Simulation summary

Measurements on MoCl5 (C2/m) find a Néel temperature of 22 K. MoCl5 (Pnna) was studied in r²SCAN linear response, Monte Carlo, where its T_N (linear response) equals 67 K.
CaVHO2 (P4/mmm) (transition: Néel) was studied in PBE+U linear response, Monte Carlo, where its T_N (linear response) equals 429 K.
Within r²SCAN linear response, Monte Carlo, K2FeIO6 (R-3m) (transition: Néel) is found to have a T_N (linear response) of 68 K.
Within r²SCAN linear response, Monte Carlo, Ac2Cu2O5 (Cmcm) is found to have a T_N (linear response) of 315 K.
As measured, RbCoCl3 (CsNiCl3 type, P63/mmc) has a Néel temperature of 28 K (approximate; upper of two magnetic transitions). Within PBE+U linear response, Monte Carlo, RbCoCl3 (P4/mmm) (transition: Néel) is found to have a T_N (linear response) of 217 K.
Within r²SCAN linear response, Monte Carlo, CsFeO2 (I-42d) is found to have a T_N (linear response) of 1057 K.
As measured, BaFe2O4 (orthorhombic, Cmc21) has a Néel temperature of 880 K. Within r²SCAN linear response, Monte Carlo, BaFe2O4 (P6_322) is found to have a T_N (linear response) of 1072 K.
KNiH3 (Pm-3m) was studied in r²SCAN linear response, Monte Carlo, where its T_N (linear response) equals 725 K.
Within r²SCAN linear response, Monte Carlo, PbOs2O6 (R32) is found to have a T_N (linear response) of 782 K.
In the lab, NiO (Fm-3m) shows a Néel temperature of 523 K. Within r²SCAN linear response, Monte Carlo, NiO (Fm-3m) (transition: Néel) is found to have a T_N (linear response) of 423 K.
Within r²SCAN linear response, Monte Carlo, CoMnI4 (P2221) (transition: Néel) is found to have a T_N (linear response) of 130 K.
In experiments on BaFe4O7 (phase not stated), the Néel temperature is 945 K (Mossbauer spectroscopy). Within r²SCAN linear response, Monte Carlo, BaFe4O7 (P6_3/m) is found to have a T_N (linear response) of 982 K.
BaOs2O6 (Fm-3m) was studied in r²SCAN linear response, Monte Carlo, where its T_N (linear response) equals 809 K.
CaFe2Se4 (Cmmm) was studied in r²SCAN linear response, Monte Carlo, where its T_N (linear response) equals 559 K.
Within r²SCAN linear response, Monte Carlo, LaAc3Fe4O12 (Pm) is found to have a T_N (linear response) of 694 K.
Within r²SCAN linear response, Monte Carlo, TlFeO2 (R32) is found to have a T_N (linear response) of 958 K.
Within r²SCAN linear response, Monte Carlo, NdNiO2 (P4/mmm) is found to have a T_N (linear response) of 312 K.
Within r²SCAN linear response, Monte Carlo, Sr3Fe2O5I2 (I4/mmm) (transition: Néel) is found to have a T_N (linear response) of 528 K.
Within PBE+U linear response, Monte Carlo, KCoO2 (I-42d) (transition: Néel) is found to have a T_N (linear response) of 704 K.
Experimentally, CaTcO3 (Pnma) has a Néel temperature of 800 K (roughly, by neutron diffraction). Within r²SCAN linear response, Monte Carlo, CaTcO3 (Pm-3m) is found to have a T_N (linear response) of 918 K.
VReF6 (P4/mmm) was studied in r²SCAN linear response, Monte Carlo, where its T_N (linear response) equals 457 K.
Experimentally, Sr2Fe2O5 (Ima2) has a Néel temperature of 700 K. Within r²SCAN linear response, Monte Carlo, Sr2Fe2O5 (Cmmm) is found to have a T_N (linear response) of 779 K.
CaCoN (P42/mmc) was studied in r²SCAN linear response, Monte Carlo, where its T_N (linear response) equals 627 K.
In the lab, SrRu2O6 (P-31m) shows a Néel temperature of 560 K. Within r²SCAN linear response, Monte Carlo, SrRu2O6 (P-31m) is found to have a T_N (linear response) of 353 K.